Computed values

- Y2Ru3Pt (space group R-3m): DFT-HSE06 (remark: without LO-TO splitting) top zone-centre optical mode 249 cm-1
- Zn3Pt (space group Pmm2, #25): PET-OMAD-S (machine-learned potential) (remark: without LO-TO splitting) top zone-centre optical mode 224 cm-1
- NiCoIn2Sb2 (space group R3m, #160), ε_biax = -0.5% in the (10-10) plane: DFT-PBEsol (remark: without LO-TO splitting) top zone-centre optical mode 202 cm-1
- rhombohedral LaAlO3 (space group R-3c): DFT-r2SCAN (remark: without LO-TO splitting) top zone-centre optical mode 771 cm-1
- Pb3SnSeTe3 (space group P4/mmm), +1% biaxial strain in the (001) plane: GAM (remark: without LO-TO splitting) top zone-centre optical mode 106 cm-1
- Zn2MgSeTe2 (space group Imm2, #44), [100], [010] shear strain component = +2.25%: DFT-r2SCAN (remark: without LO-TO splitting) top zone-centre optical mode 272 cm-1
- Rh2Re (space group Cmcm, #63), ε_biax = +1% in the (010) plane: SevenNet-0 (machine-learned potential) (remark: without LO-TO splitting) top zone-centre optical mode 197 cm-1
- GaIn4PAs4 (space group R3m, #160): DFT-PBEsol (remark: without LO-TO splitting) top zone-centre optical mode 338 cm-1
- SrCaZr2O6 (space group Imm2), on the lattice of SrCaTi2O6: MACE-MPA-0 (machine-learned potential) (remark: without LO-TO splitting) top zone-centre optical mode 920 cm-1
- Ti3WAl2 (space group P-3m1): DFT-HSE06 (remark: without LO-TO splitting) top zone-centre optical mode 388 cm-1
- In3GaSe6 (space group R3), on the lattice of In3GaS6: DFT-PBEsol (remark: without LO-TO splitting) top zone-centre optical mode 281 cm-1
- ordered In0.25Al0.75P (space group P3m1, #156): DFT-r2SCAN (remark: without LO-TO splitting) top zone-centre optical mode 462 cm-1
- C40 CrSi2, -3% biaxial strain parallel to (0001), zero out-of-plane strain: BLYP (remark: without LO-TO splitting) top zone-centre optical mode 459 cm-1 [observed: unstrained CrSi2 (P6422): highest zone-centre phonon 456 cm⁻¹ (single crystal, 295 K, circularly polarised Raman)]
- Ti2HfS6 (space group R-3, #148), lattice parameters set to HfZr2S6 values: rVV10 (remark: doubtful: the cells may differ in a second way, such as a distortion that only some of them made, so their differences needn't come from the stated change; without LO-TO splitting) top zone-centre optical mode 318 cm-1
- AuRbF6 (space group R-3m, #166): PET-MAD-S 1.6 (machine-learned potential) (remark: without LO-TO splitting) top zone-centre optical mode 615 cm-1
- Mg2ZnCdO4 (space group I-4): DFT-r2SCAN (remark: without LO-TO splitting) top zone-centre optical mode 555 cm-1
- BiSCl (space group P3m1): rVV10 (remark: without LO-TO splitting) top zone-centre optical mode 254 cm-1
- Cd3Hg2S2Te3 (space group Imm2, #44): Stillinger-Weber (force field) (remark: without LO-TO splitting) top zone-centre optical mode 360 cm-1
- SnMoSe4 (space group Cm): r²SCAN+rVV10 (remark: without LO-TO splitting) top zone-centre optical mode 267 cm-1
- Ca2BN2H (space group R-3m, #166): PET-MAD-S 1.6 (machine-learned potential) (remark: without LO-TO splitting) top zone-centre optical mode 1742 cm-1
- ZrScLa2P4 (space group P2/m, #10): PET-OMAD-S (machine-learned potential) (remark: without LO-TO splitting) top zone-centre optical mode 314 cm-1
- Ga2BN2Sb (space group Cm): DFT-r2SCAN (remark: without LO-TO splitting) top zone-centre optical mode 1394 cm-1
- anatase (TiO2), uniaxial strain ∥ [001]: -0.8%: PET-OMAD-S (machine-learned potential) (remark: without LO-TO splitting) top zone-centre optical mode 609 cm-1 [observed: unstrained TiO2 (anatase, I41/amd): highest zone-centre phonon 639 cm⁻¹ (powder, Raman)]
- AlSiS (space group R-3m), at 4 GPa: rev-vdW-DF2 (remark: without LO-TO splitting) top zone-centre optical mode 533 cm-1